crystal & space group & case & functional & remark & result & experimental value \\
\hline
γ-CMo & - & - & phonons alone in PBEsol, at 300 K & - & electron mean free path λ (300 K) 23.3 nm & - \\
Nb3Ni2V & Fmm2 & - & DFT-r2SCAN & - & bulk elastic modulus 187 GPa & - \\
Ba3Ge2N6Sr2 & C2/c & - & DFT-HSE06 & - & volume 19 Å³ per atom & - \\
CsPbSb & P3m1 & temperature: 600, bands: hse06, carriers: holes, doping: 19 & AMSET without the carriers' screening of phonons (r²SCAN's bands fitted to HSE06's, with spin-orbit coupling) & - & p-type Seebeck coefficient S (10¹⁹ cm⁻³, 600 K, AMSET) 231 uV/K & - \\
NiRe3 & Pm-3m & element: Ni & r²SCAN, harmonic & - & single-axis r.m.s. atomic displacement √⟨u²⟩ of Ni at T = 298 K (r2SCAN meta-GGA) 0.059 Å & - \\
Cl3Lu & R-3c & - & r²SCAN0 & - & volume 27 Å³ per atom & - \\
Bi3F59HY17 & Pm & - & DFT-r2SCAN & - & formation enthalpy -4.1 eV atom⁻¹ & - \\
Ba3O12Ru4 & Im-3m & - & DFT-r2SCAN & - & shear modulus 107 GPa; Young's modulus of elasticity 268 GPa & - \\
AlMo3O8 & P-1 & (001) surface & DFT-r2SCAN & - & E_vac − E_F 3.9 eV & - \\
N3NdW & Pna21 & gap: own, wavelength: 1550, thickness: 500 & DFT-r2SCAN & 4f levels left out & theoretical absorption onset offset E_onset − E_g 0.26 eV; theoretical Kane energy at the minimum direct band gap 0.00 eV; index of refraction n for 1550 nm light 3.30; birefringence Δn at 1550 nm 0.284 & - \\
Nb3OZr3 & Fd-3m & - & DFT-r2SCAN & - & shear modulus 54 GPa; Young's modulus of elasticity 145 GPa & - \\
chalcopyrite MgSiN2 & I-42d & - & DFT-r2SCAN & - & bulk elastic modulus 188 GPa & MgSiN2 (Pna21): bulk modulus 184 GPa (powder) \\